Computed values

According to DFT-r2SCAN, InBSb2 [P3m1] has a calculated band gap of 0.00 eV.
At the DFT (LDA) level, Sr3Bi2O8 [R-3m] (in the unit cell of Sr3V2O8) shows a calculated band gap of 1.51 eV.
At the TASK level, Ba4PbSeI2 [P2/m] (remark: doubtful) shows a hole mass (harmonic mean over directions) of 0.563 m_e.
According to DFT-r2SCAN, VMo2NbO8 [P2/m] (biaxial ε∥ = +0.5%, (100) plane) has a density of states within about 0.4 eV of the Fermi level of 0.584 states/eV per atom, an energy relative to the unstrained cell of 0.414 meV/atom and a mean in-plane stress, positive in tension of 1.411 GPa.
At the DFT-r2SCAN level, RbNiVO4 [Pnma] shows a largest spin moment on one atom of 1.620 μB.
According to r2SCAN+rVV10, CaRuPb2O6 [R-3] (under uniaxial strain of +4.5% in the [1-100] direction) has a magnetic moment of 0.20 μB/atom.
At the DFT-HSE06 level, CaCu2Se2 [P-3m1] shows a calculated smallest direct gap of 1.869 eV and a hole mass (harmonic mean over directions) of 0.326 m_e.
At the DFT-HSE06 level, Pb3Sb2O8 [C2/m] (biaxial ε∥ = -3%, (001) plane) shows a calculated smallest direct gap of 3.427 eV.
At the GAM level, La2AlSi2 [Immm] (in the unit cell of Sc2AlSi2) shows a density of states within about 0.2 eV of the Fermi level of 0.586 states/eV per atom.
At the DFT (LDA) level, ScHfN [P-6m2] shows a density of states within about 0.2 eV of the Fermi level of 0.395 states/eV per atom.
At the PET-OMat-S (machine-learned potential) level, Ca2MgAu2 [Immm] shows a volume of 25.0 Å³/atom.
According to rev-vdW-DF2, KO3Br [P21/m] (in the unit cell of KO3Cl) has a calculated smallest direct gap of 4.202 eV.
According to DFT-HSE06, double perovskite Ba2UZnO6 has a calculated smallest direct gap of 3.734 eV.
Experiment gives unstrained NiFe (P4/mmm) a volume of 11.49 Å³/atom (diffraction). At the CHGNet 0.3.0 (machine-learned potential) level, L10 NiFe (under uniaxial strain of +1.5% in the [110] direction) shows a volume of 11.2 Å³/atom.
According to DFT-PBEsol, CaRhAs [P213] has a volume of 21.2 Å³/atom.
According to DFT-PBEsol, Ba2AlGeP [P21/m] has a shear modulus (Hill average) of 12.51 GPa, a Young's modulus (Hill average) of 32.49 GPa, a Poisson's ratio (Hill average) of 0.298, a longitudinal speed of sound in a polycrystal of 3.193 km/s, a transverse speed of sound in a polycrystal of 1.712 km/s and an elastic Debye temperature of 180.2 K.